Sn5C (space group #156)
functional: PET-OMat-S (machine-learned potential)
volume: 30 Å³ per atom

Pt2Cu5Ni (space group #139), -2% biaxial strain in the (100) plane
functional: EAM (force field)
volume: 12 Å³ per atom

Y3Zn2In (space group P4/mmm)
functional: PET-OMat-S (machine-learned potential)
volume: 24 Å³ per atom

Cd2PbS2Te (space group #119)
functional: DFT-r2SCAN
volume: 32 Å³ per atom

PbCdSnS3 (space group P3m1)
functional: DFT-HSE06
volume: 24 Å³ per atom

CaLaPd6Au4 (space group #71)
functional: MACE-MPA-0 (machine-learned potential)
volume: 20 Å³ per atom

TiTeH2 (space group #8)
functional: HISS+SOC
volume: 12 Å³ per atom

ordered Mg0.2Zn0.8Te0.4Se0.6 (space group #1)
functional: PET-OMat-S (machine-learned potential)
volume: 27 Å³ per atom

Ti3GaC (space group #221)
functional: BEEF-vdW
volume: 14 Å³ per atom

Fe4RuIrAl6 (space group #139)
functional: DFT-r2SCAN
remark: doubtful
volume: 13 Å³ per atom

Li2CaMgBr6 (space group #146)
functional: DFT (LDA)
volume: 24 Å³ per atom

MgAg2SiS4 (space group I-42m), at 1 GPa
functional: DFT-HSE06
volume: 21 Å³ per atom

RbAlO2 (space group #122)
functional: rVV10
volume: 16 Å³ per atom
measured: RbAlO2 (Fd-3m): volume = 15.47 Å³/atom (diffraction)

ordered Si0.5Ge0.5S2 (space group #4)
functional: r2SCAN+D3(BJ)
volume: 24 Å³ per atom

Ca2Ga3Ge (space group #8)
functional: DFT-HSE06
volume: 22 Å³ per atom

ordered ZrAl0.5In0.5 (space group #139)
functional: HISS
volume: 20 Å³ per atom

CsAg2Cl2I (space group #11)
functional: DFT-HSE06
volume: 36 Å³ per atom

As2OSeS (space group P1)
functional: HSE06+D3(BJ)
volume: 20 Å³ per atom

FrYSe2 (space group #166), +0.8% uniaxial strain along [11-20]
functional: DFT-PBEsol
volume: 32 Å³ per atom

Bi3ScSe3Te3 (space group R3m)
functional: r2SCAN+D3(BJ)
volume: 31 Å³ per atom

TiRhAl5 (space group P4/mmm)
functional: DFT-PBEsol
volume: 16 Å³ per atom

ordered Ge0.25Si0.75 (space group #31)
functional: DFT (LDA)
volume: 20 Å³ per atom

HfRuVSi2 (space group #119)
functional: DFT-PBEsol
volume: 15 Å³ per atom

CsBr3 (space group #2)
functional: PET-OMAD-S (machine-learned potential)
volume: 45 Å³ per atom

ScAu4Sn (space group P6/mmm)
functional: PET-OMat-S (machine-learned potential)
volume: 20 Å³ per atom

BaPbW2O8 (space group I-4m2)
functional: PET-OMAD-S (machine-learned potential)
volume: 18 Å³ per atom

Zr2TiSnS6Se2 (space group #8)
functional: HSE06+D3(BJ)
volume: 21 Å³ per atom

GaAl2PAs2 (space group Imm2)
functional: DFT (LDA)
volume: 22 Å³ per atom

cubic BN
functional: DFT (LDA)
volume: 6 Å³ per atom
measured: volume = 5.91 Å³/atom (diffraction)

WPt2Cu (space group Cmmm)
functional: DFT-r2SCAN
volume: 14 Å³ per atom

In4Se3S (space group Cm)
functional: PET-OMAD-S+D3(BJ) (machine-learned potential)
volume: 27 Å³ per atom

YAlO3 (space group #62)
functional: CHGNet 0.3.0 (machine-learned potential)
volume: 10 Å³ per atom
measured: YAlO3 (P63/mmc): volume = 12.34 Å³/atom (diffraction)